Computed values

MnP-type PdGe in Pnma, (010) surface plane, slab thickness = 5.3 Å | DFT (PBE) | work function: 4.26 eV
AlIn3Sb2Bi2 in Fmm2, sheet, 1 layer | vdW-DF2 (remark: doubtful: it includes the strain energy of another functional's geometry) | formation energy: 0.27 eV per atom
Sc2Ge2Se5 in P-3m1 | PBE+rVV10L | formation energy: -1.01 eV per atom
MoSSe in Pnma, neutral Se-on-S antisite, 24-atom cell | r²SCAN+D3(BJ) | mean outward shift of the defect site's first shell of neighbours: 0.021 Å | largest shift of a host atom: 0.034 Å
ordered Si₀.₇₅Ge₀.₂₅O₂ in C2 | DFT (PBE) | highest zone-centre vibration of the computed cell: 1156 cm⁻¹ | energy of mixing from GeO2 and SiO2 in the P41212 structure: 7.309 meV/atom
LaY₅O₉ (lanthanum yttrium oxide) in Cm, Sr_Y center (site 3 of 5), 10% Sr substitution | DFT (PBE) | net spin moment of the cell: 1 μB | largest spin moment on one atom: 0.161 μB
RbKBrI in P4/mmm, neutral V_Br center, 32 atoms per supercell | DFT (PBE) | mean outward shift of the defect site's first shell of neighbours: 0.100 Å | largest shift of a host atom: 0.230 Å
TiSe (titanium selenide) in Pnma, (010) surface plane, slab thickness = 3.4 Å | DFT (PBEsol) | density of states within about 0.4 eV of the Fermi level: 1.195 states/eV per atom
ScInGaN₃ (scandium indium gallium nitride) in P3m1 | DFT (PBEsol) | lattice constant a: 3.163 Å | lattice constant c: 7.628 Å
TiNbC₂ (titanium niobium carbide) in P4/mmm, (110) surface plane, slab thickness = 4.4 Å | WC (remark: doubtful: it includes the strain energy of another functional's geometry) | surface energy: 1.91 J/m²
ZnWO₄ (zinc tungsten oxide) in C2/c, 2D slab, 1L nanosheet | PBE+D3(BJ) | electron affinity: 4.08 eV
SrAlGe in P-6m2, (11-20) surface, 4.3 Å film | DFT (r2SCAN) | work function: 3.50 eV
MgCdZn₂Se₃S in Cm | PET-OMat-S (machine-learned potential) | formation energy: -0.84 eV per atom
WTe₂ (tungsten telluride), 2D slab | DFT (PBE) | mean in-plane Young's modulus of the sheet: 87.18 N/m
InGaAs2 in Pmn21, (100) surface, 6.2 Å film | DFT (PBEsol) | ionization energy: 5.04 eV
Si-I, (110) surface plane, 3.8 Å film with H-terminated surfaces | DFT (PBE) | ionization energy: 5.11 eV
Zn₄TiSiO₈ in F-43m | CHGNet 0.3.0 (machine-learned potential) | volume: 10.6 Å³ per atom
ordered WSe₀.₅Te₁.₅ in P3m1, neutral V_W center (next to 3 Se and 3 Te), 24-atom supercell, referenced to the pure elements | PET-OMat-S (machine-learned potential) (remark: doubtful: it includes the strain energy of another functional's geometry) | formation energy: 2.54 eV
AlInGa₂O₆ (aluminum indium gallium oxide) in R3 | DFT (r2SCAN) (remark: doubtful) | hole mass (harmonic mean over directions): 1.602 m_e
Ge₂SiC in P3m1, Al_Si center (next to 4 C), 1 out of 8 | DFT (PBEsol) | substitution energy: -1.13 eV
CaPb₃I₈ (calcium lead iodide) in P-3m1 | PBE+D3(BJ) | shear modulus (Hill average): 7.07 GPa | Young's modulus (Hill average): 18.12 GPa | elastic constant C11: 28.18 GPa | elastic constant C12: 8.66 GPa | elastic constant C13: 8.72 GPa | elastic constant C33: 17.95 GPa
Zr₆CN₅ in C2/m | DFT (LDA) | volume: 11.8 Å³ per atom
B2 PdCu in Pm-3m, Ni substituting for Cu, 1 in 16 | DFT (PBEsol) | substitution energy: 0.46 eV
TiMo2ReS8 in Pmm2 | PBE+D3(BJ) | density of states within about 0.4 eV of the Fermi level: 0.442 states/eV per atom
alpha-MgCl2 in R-3m, sheet, 2 layers | hybrid DFT (HSE06) | ionization energy: 9.18 eV
Zr-Ir compound Zr₂Ir in I4/mcm, (101) surface plane, slab thickness = 10.6 Å | DFT (PBEsol) | mean distance to the nearest neighbour: 2.675 Å | distance between the film's outermost nuclei: 9.035 Å | shortest distance between two atoms: 2.606 Å
PdNiSi₂ (palladium nickel silicide) in Pmc2₁, neutral Oᵢ center, 32-atom supercell, referenced to the pure elements | DFT (r2SCAN) (remark: doubtful: it includes the strain energy of another functional's geometry) | formation energy: -0.44 eV
GeSb₂Te₄ in R3m | hybrid DFT (HSE06) | calculated band gap: 0.43 eV
BN in P-6m2, sheet, 2 layers | vdW-DF-cx | calculated band gap: 4.28 eV; vs lab value: BN (P-6m2): optical gap 6.1 eV (film, 1 layer, 10 K, deep-UV reflectance and photoluminescence)
ordered In₀.₅Ga₀.₅S in R3m, Ge_Ga center, 1 out of 7 | PET-OMAD-S+D3(BJ) (machine-learned potential) | substitution energy: 1.30 eV
4H-SnS2 in P63mc | optB88-vdW | calculated widest gap near the Fermi level: 0.826 eV | calculated gap between filled and empty levels: 0.826 eV; vs lab value: band gap 2.22 eV (4-layer polytype, optical absorption)
Li₂ScBiS₄ (lithium scandium bismuth sulfide) in C2/m | MACE-MPA-0 (machine-learned potential) (remark: without LO-TO splitting) | highest zone-center phonon: 299 cm⁻¹